DFT results

Calculations on trigonal RbAlSe2O8 in P-3m1, #164 with r2SCAN yield an a-axis length of 5.262 Å, a c-axis length of 7.945 Å, a mass per unit volume of 3.473 g/cm³, a mean distance to the closest neighbouring atom of 1.777 Å, a shortest O–neighbor distance in the first coordination shell of 1.618 Å and a longest center-to-vertex distance in the O coordination polyhedron of 1.643 Å.

With HSE06, we obtain for hexagonal ZnAl2B6 in P6/mmm, #191 (P6/mmm ordering, 42% unlike pairs) an electronic density of states near the Fermi level (within about 0.4 eV) of 0.089 states/eV per atom.

With PBEsol, we obtain for monoclinic Mn6ZnSn in Pm, #6 a cell volume per atom of 12.7 Å^3/atom.

With TM, we obtain for monoclinic Zn2Ge3 in C2/m, #12 (keeping the Mg2Ge3 lattice) an electronic density of states near the Fermi level (within about 0.2 eV) of 0.472 states/eV per atom.

With r2SCAN, we obtain for monoclinic Sr2Cu2Cr2TeS5 in Pm, #6 (keeping the Ba2Cu2Cr2TeS5 lattice) a net magnetization of 0.50 μB per atom.

Calculations on orthorhombic Co2PtNi in Pmmm, #47 with SOGGA yield an electronic density of states near the Fermi level (within about 0.2 eV) of 1.106 states/eV per atom, a mean Fermi speed of 2.817 10⁵ m/s, a degree of spin polarisation around EF of -69.80 %, a maximum spin magnetic moment on a single atom of 1.739 μB and an orbital part of the moment on the most strongly magnetic element of 0.066 μB.

Calculations on NbSnS2Se2 in P-3m1 with LDA (VWN) yield a theoretical VBM–CBM gap of 0.00 eV.

With HSE06, we obtain for orthorhombic NbCu3Al8 in C222, #21 (at a pressure of 12 GPa) a theoretical VBM–CBM gap of 0.00 eV.

With mBEEF, we obtain for trigonal AuCuBr6 in P3, #143 (remark: doubtful: it includes the strain energy of another functional's geometry) a configurational energy (R-3 ordering taken as zero) of 18.47 meV per atom.

With HSE06, we obtain for cubic double perovskite strontium aluminum tantalate an E_f of -3.21 eV atom⁻¹.

With PET-OMat-S (machine-learned potential), we obtain for monoclinic Ga2Al2NP3 in Cm, #8 a cell volume per atom of 17.9 Å^3/atom.

Calculations on trigonal Pd2VMo2Se10 in P-3m1, #164 with rVV10 yield an E_f of -0.32 eV atom⁻¹.

Calculations on tetragonal Ga3PBi2 in P4/mmm, #123 with r2SCAN yield an electronic density of states near the Fermi level (within about 0.2 eV) of 0.429 states/eV per atom.

Calculations on HfZrMoTiO8 in P222 with vdW-DF-cx yield a net magnetization of 0.17 μB per atom.

Calculations on 1:2 ordered perovskite barium magnesium tantalate with HSE06 yield an a-axis length of 5.773 Å, a c-axis length of 7.094 Å, a mass per unit volume of 7.642 g/cm³, a mean distance to the closest neighbouring atom of 2.160 Å, a shortest Ba–neighbor distance in the first coordination shell of 2.874 Å and a longest center-to-vertex distance in the Ba coordination polyhedron of 2.911 Å. In the lab, Ba3MgTa2O9 (P-3m1) shows a = 5.774, c = 7.094 Å (diffraction) and a density of 7.637 g/cm³ (perovskite, theoretical density from lattice constants).

With r2SCAN, we obtain for orthorhombic Al3BN3Sb in Amm2, #38 a cell volume per atom of 13.2 Å^3/atom.

Calculations on AgTi7 in Fm-3m with MACE-MPA-0 (machine-learned potential) yield an E_f of 0.07 eV atom⁻¹.

With PBEsol, we obtain for cubic PdNi4Ag in F-43m, #216 (keeping the PdCu4Ag lattice) a net magnetization of 0.00 μB per atom.

With r2SCAN, we obtain for rhombohedral Sc4RuAu2Ga in R-3m, #166 a mass per unit volume of 8.369 g/cm³, a mean distance to the closest neighbouring atom of 2.823 Å, an a-axis length of 4.712 Å, a c-axis length of 23.05 Å and an average nearest-neighbor distance at the 8-coordinate Ru site of 2.834 Å.

Calculations on cubic Nb3S in Pm-3n, #223 with PBEsol+DMFT yield a largest lasting magnetic moment of any d shell in the paramagnetic regime of 0.045 μB, an instantaneous d-shell moment (maximum over sites) of 1.714 μB and a mass enhancement m*/m of 1.082.

Calculations on Pt2Si in P-62m (+6.75% shear strain between [1-100] and [0001]) with PBEsol yield an electronic density of states near the Fermi level (within about 0.2 eV) of 0.204 states/eV per atom, a strain energy Es of 20.36 meV per atom and a shear component of the stress tensor of 6.607 GPa.

With HSE06, we obtain for orthorhombic tantalum digermanide (TaGe2) in Pnma, #62 (+1% uniaxial strain parallel to [100]) an electronic density of states near the Fermi level (within about 0.4 eV) of 0.362 states/eV per atom.

With r²SCAN+SOC, we obtain for Sc2PtCu2 in I4/mmm (-2.4% uniaxial strain along [110], other dimensions held) an electronic density of states near the Fermi level (within about 0.2 eV) of 0.352 states/eV per atom.

Calculations on η-uranium(VI) oxide with r2SCAN yield a softest optical mode frequency at q = 0 (negative if unstable) of 64.96 cm^-1, an ε∞ (isotropic average) of 5.795 and an isotropically averaged refractive index n(λ → ∞) of 2.407.

With vdW-DF-C09, we obtain for Ag2Cu5 in I4/mmm (started as I4/mmm) an electronic density of states near the Fermi level (within about 0.2 eV) of 0.287 states/eV per atom.

With B3PW91, we obtain for In4PAs3 in Amm2 a theoretical Eg^dir of 0.780 eV.

Calculations on tetragonal Co2RhNi2Al5 in P4mm, #99 with SevenNet-l3i5 (machine-learned potential) yield a GH of 56.92 GPa, an E_VRH of 154.0 GPa, a C11 of 227.7 GPa, a C12 of 158.4 GPa, a C13 of 151.0 GPa and a C33 of 202.1 GPa.

Calculations on orthorhombic Cd3GeS3Te in Amm2, #38 (-1.5% (001) biaxial strain) with PBEsol yield a cell volume per atom of 25.2 Å^3/atom.

Calculations on tetragonal Cs3TaSe4 in I-42m, #121 with DD-RSH-CAM yield a theoretical Eg^dir of 4.433 eV.

Calculations on Cs2KYBr6 in P4/mmm (P4/mmm order with 67% unlike pairs) with r2SCAN yield a cell volume per atom of 40.7 Å^3/atom.

Calculations on CdZn3S3Se in P3m1 with Stillinger-Weber (force field) yield an incompressibility of 82 GPa.

Calculations on trigonal Ag2CeN2 in P-3m1, #164 (+2.4% (0001) biaxial strain) with LDA yield an electronic density of states near the Fermi level (within about 0.2 eV) of 0.123 states/eV per atom.